MgCdS2 in P3m1
functional: hybrid DFT (HSE06)
computed smallest direct gap: 2.32 eV

CaPdO3 in Cmcm, no. 63
functional: hybrid DFT (HSE06)
computed smallest direct gap: 2.51 eV

WB2S4 in P3m1, no. 156
functional: hybrid DFT (HSE06)
computed smallest direct gap: 2.67 eV
computed band gap in the presence of spin-orbit coupling: 1.97 eV

Ba4SrTiNb2O12 in R-3m, no. 166
functional: hybrid DFT (HSE06)
computed smallest direct gap: 3.92 eV

ZrPtSn in F-43m, no. 216
functional: DFT-PBEsol
computed smallest direct gap: 1.61 eV

LuAuGe in F-43m, no. 216
functional: hybrid DFT (HSE06)
computed smallest direct gap: 0.27 eV

BaCr2VO6 in C2/m, no. 12
functional: r2SCAN+U
computed smallest direct gap: 1.41 eV

Cs2Cd3Te4 in Pnma, no. 62
functional: hybrid DFT (HSE06)
computed smallest direct gap: 2.48 eV
observed: Cs2Cd3Te4 (Ibam): band gap = 2.45 eV (single crystal, direct, undoped)

CaThNb2O8 in I-4, no. 82
functional: DFT (r2SCAN)
computed smallest direct gap: 4.59 eV

CrMoO4 in Cmmm, no. 65
functional: DFT (r2SCAN)
computed smallest direct gap: 0.85 eV

ZnGa2Te2Se2 in C2, no. 5
functional: hybrid DFT (HSE06)
computed smallest direct gap: 1.88 eV

AsTe2 in P-3m1
functional: hybrid DFT (HSE06)
computed smallest direct gap: 0.49 eV

CuBe4O4F in R-3m, no. 166
functional: r2SCAN+U
computed smallest direct gap: 3.27 eV

ordered Ga0.8Al0.2As in I-4, no. 82
functional: DFT (r2SCAN)
computed smallest direct gap: 1.30 eV
observed: Ga0.8Al0.2As (alloy, F-43m): band gap = 1.7 eV (film, host layers of quantum well solar cell)

LaY7O12 in C2/c
functional: hybrid DFT (HSE06)
computed smallest direct gap: 5.64 eV
computed band gap in the presence of spin-orbit coupling: 5.58 eV
density: 5.20 g/cc
formation energy ΔE_cp relative to the most competing phases: 13 meV atom⁻¹

BeTa2SiO8 in I-4m2
functional: hybrid DFT (HSE06)
computed smallest direct gap: 4.90 eV
density: 7.46 g/cc
formation energy ΔE_cp relative to the most competing phases: 70 meV atom⁻¹

MgInGaTe2Se2 in C2
functional: hybrid DFT (HSE06)
computed smallest direct gap: 1.99 eV

GeSbSe in Pnna, no. 52
functional: HSE06+D3
computed smallest direct gap: 1.55 eV
density: 5.46 g/cc
formation energy ΔE_cp relative to the most competing phases: 54 meV atom⁻¹

GaRuO4 in Cmmm
functional: hybrid DFT (HSE06)
computed smallest direct gap: 1.28 eV

CuAsTeSe in Pnma, no. 62
functional: hybrid DFT (HSE06)
computed smallest direct gap: 0.98 eV

NaLiCu2H4 in I-42m, no. 121
functional: hybrid DFT (HSE06)
computed smallest direct gap: 2.34 eV
density: 3.37 g/cc
formation energy ΔE_cp relative to the most competing phases: 87 meV atom⁻¹

Ca5Ga6O14 in Cmc21, no. 36
functional: hybrid DFT (HSE06)
computed smallest direct gap: 4.91 eV
computed band gap in the presence of spin-orbit coupling: 4.91 eV

Be5PtTe6 in P42/mmc, no. 131
functional: hybrid DFT (HSE06)
computed smallest direct gap: 1.78 eV

pyrochlore Y2Ge2O7 in Fd-3m, no. 227
functional: hybrid DFT (HSE06)
computed smallest direct gap: 5.40 eV
computed band gap in the presence of spin-orbit coupling: 5.28 eV
density: 5.97 g/cc
formation energy ΔE_cp relative to the most competing phases: 11 meV atom⁻¹

Li2Si(CN2)3 in R-3c, no. 167
functional: r2SCANh
computed smallest direct gap: 4.67 eV
density: 2.34 g/cc
formation energy ΔE_cp relative to the most competing phases: 124 meV atom⁻¹

Cu2InBSe4 in I-4, no. 82
functional: hybrid DFT (HSE06)
computed smallest direct gap: 1.72 eV

K2Cd2Te3 in C2/c, no. 15
functional: hybrid DFT (HSE06)
computed smallest direct gap: 2.02 eV
observed: K2Cd2Te3 (P21/c): band gap = 1.93 eV (optical)

TaW2TcS8 in Cmcm
functional: HSE06+D3
computed smallest direct gap: 1.73 eV
computed band gap in the presence of spin-orbit coupling: 1.00 eV
density: 7.38 g/cc
formation energy ΔE_cp relative to the most competing phases: 1 meV atom⁻¹

BeCl2 in P-4m2, no. 115
functional: hybrid DFT (HSE06)
computed smallest direct gap: 6.72 eV

In4Se3 in Pnma, no. 62
functional: hybrid DFT (HSE06)
computed smallest direct gap: 1.32 eV
computed band gap in the presence of spin-orbit coupling: 1.24 eV
observed: In4Se3 (Pnnm): band gap = 0.65 eV, band gap = 0.65 eV

RbHg3Cd3GeAs3S12 in R3, no. 146
functional: DFT (r2SCAN)
computed smallest direct gap: 2.10 eV

SrPb4Te5 in R-3m, no. 166
functional: hybrid DFT (HSE06)
computed smallest direct gap: 1.27 eV